DFT results

With r2SCAN, we obtain for 2H-SiC (P6_3mc) a bulk modulus of 228 GPa. Experiment gives SiC (zinc-blende (B3, 3C), F-43m) a bulk modulus of 221 GPa (powder, 300 K, in situ synchrotron XRD).